Computed values

hexagonal sodium antimonide, -1% equibiaxial strain in (0001) / PBE0@PBE / computed Eg: 1.6 eV [observed: Na3Sb (hexagonal, Na3As type, P63/mmc): band gap 1.1 eV (n-type)]
zinc-blende boron nitride, +2% equibiaxial strain in (001) / GW (G0W0@PBE) / computed Eg: 5.5 eV [observed: unstrained BN (cubic, F-43m): band gap 6.4 eV]
wurtzite CdSe [P63mc] / DFT-PBEsol / bulk elastic modulus: 52 GPa [observed: bulk modulus 53 GPa (wurtzite)]
tetragonal TiAlCu₂ [P4mm] / DFT-PBEsol / near-Fermi-level density of states (DOS, window half-width ≈ 0.2 eV): 0.627 states/eV per atom / average Fermi velocity: 3.760 10⁵ m/s / isotropic shear modulus μ (Hill approximation): 45.66 GPa / Hill Young's modulus EH: 123.5 GPa / elastic stiffness c11: 166.8 GPa / elastic stiffness c12: 122.4 GPa
zinc-blende boron phosphide, +1.2% equibiaxial strain in (001) / DFT-PBEsol / frequency of the lowest Γ-point optical mode (negative values denote imaginary frequencies): 796.5 cm⁻¹ / mean phonon thermal conductivity κph at a temperature of 300 K: 453.3 W m⁻¹ K⁻¹ / lattice thermal conductivity perpendicular to the c axis at room temperature: 453.9 W m⁻¹ K⁻¹ / κL along the c axis at room temperature: 451.9 W m⁻¹ K⁻¹ / κl,avg (300 K, no isotope scattering): 503.0 W m⁻¹ K⁻¹ [observed: unstrained BP (F-43m): thermal conductivity 540 W/(m K), thermal conductivity 350 W/(m K) (300 K), thermal conductivity 490 W/(m K) (295 K, time-domain thermoreflectance)]
MoSi2-type AlAu2 [I4/mmm] / DFT-PBEsol / crystal density: 14.44 g/cm3 / ⟨dNN⟩: 2.722 Å / cell parameter a: 3.323 Å / c lattice constant: 8.765 Å / ⟨d⟩ from the Al site to its 10 NNs: 2.779 Å
rock-salt hafnium monocarbide / DFT-r2SCAN / electron-phonon coupling constant λ: 0.189 / electron mean free path (EMFP) at room temperature: 24.90 nm
NaCl-type calcium selenide / GW (G0W0@LDA) / computed Eg: 3.3 eV [observed: band gap 3.85 eV (NaCl structure, 2 K, indirect, X-Gamma)]